With PBE, we obtain for a slab cut parallel to the (110) plane of Mn₂PdNi (thickness ≈ 8 Å, indices referred to the ordered cell) a theoretical band gap of 0.00 eV.
With PBE, we obtain for the (001) surface of AgP2 (P21/c) (14.5 Å film) a theoretical band gap of 0.27 eV.
Calculations on a slab cut parallel to the (112̄0) plane of HfSiC₂ (thickness ≈ 10 Å, indices referred to the ordered cell) with HSE06 yield a theoretical band gap of 1.49 eV.
With GLLB-SC, we obtain for the (110) surface of zinc-blende CdTe (F-43m) (20.6 Å film) a theoretical band gap of 1.95 eV. When bulk CdTe (sphalerite, F-43m) is measured, the band gap is 1.5 eV (at Γ).
Calculations on InSbSe₃ (#160) with LDA yield a theoretical band gap of 0.31 eV. In experiments on InSbSe3 (Pnma), the band gap is 0.92 eV (optical measurement).
With LDA, we obtain for cubic spinel CdIn₂O₄ a theoretical band gap of 0.77 eV.
With PBE, we obtain for Ga₄In₄As₃PSb₄ (#156) a theoretical band gap of 0.00 eV.
Calculations on the (100) surface of InGaTe5 (I-4) (11.9 Å film) with HSE06@PBE yield a theoretical band gap of 1.65 eV.
Calculations on Cs₄SnPb₃I₁₂ (#87) with AM05 yield a theoretical band gap of 1.28 eV.
Calculations on BaTeO3 (P21/m) with HSE06 yield a theoretical band gap of 3.54 eV. Experimentally, it has a band gap of 3.7 eV (powder, diffuse reflectance).
Calculations on the (001) surface plane of NbS₂ (#141) (7.2-Å-thick slab) with PBEsol yield a theoretical band gap of 0.00 eV. When bulk NbS2 (2H, P63/mmc) is measured, the band gap is 0 eV (a metal, no gap).
With r²SCAN+rVV10, we obtain for SrMgSnZrO₆ (#82) a theoretical band gap of 3.97 eV.